NbNi2 in Immm by vdW-DF-cx -> volume per atom 12.6 A^3/atom
SrCuBr4 in I4/mcm by DFT-r2SCAN -> enthalpy of formation -1.49 eV atom⁻¹
Fe2BC in Amm2 by DFT-r2SCAN -> enthalpy of formation 0.16 eV atom⁻¹
ScInAl2N4 in R3m, +1% biaxial strain in the (0001) plane by DFT-HSE06 -> computed band gap 2.76 eV
corundum-type V2O3 in R-3c, -1.2% biaxial strain in the (10-10) plane by DFT-HSE06 -> magnetic moment 0.80 μB per atom
HGaO2 in P1, on the lattice of HFeO2 by r2SCAN+rVV10 -> ω_max(Γ) of the simulation cell 3303 1/cm
Ga3PNSb in Cm by DFT-HSE06 (remark: doubtful: the cell and its end members may not have kept one structure) -> mixing energy relative to Ga3P2Sb and Ga3N2Sb in the Cm structure 168.6 meV atom⁻¹
BeZnSe2 in Pmn2_1 by DFT-PBEsol -> enthalpy of formation -0.72 eV atom⁻¹
CuAl7 in P4/mmm by DFT-PBEsol (remark: doubtful) -> density of states within about 0.2 eV of the Fermi energy 0.359 states/eV per atom
PbB2ZrS3O3 in P1 by AM05 (remark: doubtful: it includes the strain energy of another functional's geometry) -> mixing energy relative to PbB2ZrO6 and PbB2ZrS6 in the R-3 structure -9.039 meV atom⁻¹
SrInSnH in P3m1 by GW (G0W0@HSE06) -> computed band gap 0.92 eV
SnGeSi6 in Pm, +1.5% shear strain between [100] and [001] by LC-ωPBE -> computed band gap 4.67 eV
SnSi7 in Cm, -0.8% biaxial strain in the (001) plane by PET-OMat-S (machine-learned potential) -> lowest optical phonon frequency at Γ (imaginary shown as negative) 67.63 1/cm
Ca2TeO in P4/mmm by PET-MAD-S 1.6 (machine-learned potential) (remark: doubtful: the cell and its end members may not have kept one structure) -> mixing energy relative to CaO and CaTe in the Fm-3m structure 707.3 meV atom⁻¹
W3MoC4 in Cmm2 by PET-MAD-S 1.6 (machine-learned potential) -> volume per atom 10.5 A^3/atom
HfV2Ga4 in I4/mmm by PBEsol+DMFT -> computed band gap 0.00 eV [experiment: band gap = 0 eV (a metal, no gap)]
Hf2SnSSe5 in Cm by rVV10 (remark: without LO-TO splitting) -> maximum zone-center phonon frequency (no LO-TO splitting) 284 1/cm
Ag3AlGa2O6 in C2/m by r2SCAN+D3(BJ) -> volume per atom 11.5 A^3/atom
Ba4PTe2I in I4/mmm by MS-PBEl -> enthalpy of formation -1.70 eV atom⁻¹
Hg3Zn2S5 in Imm2 by PET-MAD-S 1.6 (machine-learned potential) -> lowest optical phonon frequency at Γ (imaginary shown as negative) 20.28 1/cm, average lattice thermal conductivity at 300 K 0.673 W m⁻¹ K⁻¹, orientation-averaged phonon thermal conductivity at 300 K for isotopically pure material 0.680 W m⁻¹ K⁻¹
Ta2Nb3V in R-3m by DFT-PBEsol -> v_L (polycrystal) 4.994 km s⁻¹, speed of sound (shear waves, polycrystal) 2.327 km s⁻¹, θ_D from elastic constants 302.1 K
Ga4PAs2Sb in Amm2 by r2SCAN+rVV10 -> volume per atom 23.3 A^3/atom
TiRhCu in C2/c, +3% biaxial strain in the (010) plane by DFT-PBEsol (remark: without LO-TO splitting) -> maximum zone-center phonon frequency (no LO-TO splitting) 267 1/cm
L10 MnPd, +1% biaxial strain in the (001) plane, other dimensions held by LAK -> computed band gap 0.00 eV